Crystal  Symmetry  System  Theory  Remark  Result  expt.
TiZn2  P-3m1  -  DFT-r2SCAN  -  density of electronic states g(E) within roughly 0.2 eV on either side of the Fermi level 0.558 states/eV per atom; Drude plasma energy ħω_p averaged over directions 3.049 eV; intraband plasma frequency ωp (E ∥ ab) 3.189 eV; c-axis Drude plasma frequency 2.746 eV; orientationally averaged ρλ figure of merit 17.22 10⁻¹⁶ Ω m²; in-plane ρ0 × λ (⊥ c) 15.57 10⁻¹⁶ Ω m²  -
Sc2BaS2Se2  No. 66  -  DFT-PBEsol  without LO-TO splitting  maximum zone-center phonon frequency (no LO-TO splitting) 378 1/cm  -
Co2AgTa  No. 123  -  PET-OMat-S (machine-learned potential)  -  frequency of the lowest Γ-point optical mode (negative values denote imaginary frequencies) 106.9 1/cm  -
NbGaO4  No. 216  -  DFT-HSE06  -  volume 24.8 Å³/atom  NbGaO4 (C2): volume = 12.59 Å³/atom (diffraction)
CdSr2I6  No. 162  external pressure of 3 GPa  DFT (LDA)  -  volume 34.8 Å³/atom  -
Sn2InFe3  No. 191  -  MACE-MPA-0 (machine-learned potential)  not the ground state  polycrystalline shear modulus in the Voigt-Reuss-Hill approximation 45.22 GPa; polycrystalline Young's modulus (Hill) 116.6 GPa; elastic tensor component C11 160.9 GPa; elastic tensor component C12 79.35 GPa; elastic tensor component C13 45.18 GPa; elastic tensor component C33 171.5 GPa  -
NbInO4  No. 65  -  DFT (LDA)  -  formation energy -2.58 eV atom⁻¹  -
Al4Cu2Ag  No. 139  -  DFT-PBEsol  -  bulk modulus 105 GPa  -
Zn2BeS3  No. 44  -  r2SCAN+D3(BJ)-ATM  -  directionally averaged hole effective mass (harmonic mean) 0.480 m0  -
B4 MgSe  -  ε_biax = +1% in the (0001) plane  r2SCAN+D3(BJ)-ATM  -  static εr 6.8  -
Pb2CdS3  No. 71  with the lattice vectors of MgPb2S3  DFT-PBEsol  -  frequency of the lowest Γ-point optical mode (negative values denote imaginary frequencies) 23.00 1/cm  -
Al3InP2Sb2  No. 8  strained +2.25% in shear between [010] and [001]  DFT (LDA)  -  energy relative to the unstrained structure 1.371 meV/atom; shearing stress 0.779 GPa  -